Computed values

compound, space group, system, functional, remark, result, lab value
hexagonal indium(III) nitride (InN), No. 187, initialized in the WC-type phase, GFN1-xTB (tight binding), -, volume 15 Å³ per atom, InN (P63mc): volume 15.39 Å³/atom (diffraction)
orthorhombic SrPbZrTiO6, No. 25, -1.5% uniaxial strain parallel to [001], GGA-PBE, -, longest distance from Zr to its first shell of neighbours 2.211 Å; mean transverse strain 0.348 %, -
Cs2TaNbO6, Pmm2, -1.2% biaxial strain in the (001) plane, GGA-PBE, doubtful, hole mass (harmonic mean over directions) 1.617 m_e, -
Sr2FeNiO6, P4/mmm, +3.38% shear strain between [001] and [100], AM05, -, density of states within about 0.2 eV of the Fermi level 0.602 states/eV per atom; largest spin moment on one atom 2.593 μB, -
cubic Co2FeMg, No. 225, -, GGA-PBE, -, volume 12 Å³ per atom, -
tetragonal MgAg2SiSe4, No. 82, -, HSE06@PBE, -, calculated smallest direct gap 2.136 eV, -
θ-aluminum oxide, No. 12, under biaxial strain of -0.8% in the (001) plane, DFT-LDA, -, electron effective mass 0.39 electron masses, -
rhombohedral Mo2CSi, No. 166, -, r²SCAN, -, formation energy -0.1 eV per atom, -
rhombohedral NiPt, No. 166, -, GGA-PBE, -, volume 14 Å³ per atom, -
C15 ScAl2, Fd-3m, at 2.5 GPa, GGA-PBEsol, -, volume 17 Å³ per atom, -
rhombohedral Ga3ScO6, No. 146, -, GFN1-xTB (tight binding), -, elastic constant C44 34.27 GPa; Poisson's ratio (Hill average) 0.344; longitudinal speed of sound in a polycrystal 5.674 km/s; transverse speed of sound in a polycrystal 2.767 km/s; elastic Debye temperature 428.5 K, -
orthorhombic Mo2CrN3, No. 36, under biaxial strain of -1.2% in the (001) plane, DFT-LDA, -, density of states within about 0.4 eV of the Fermi level 0.610 states/eV per atom, -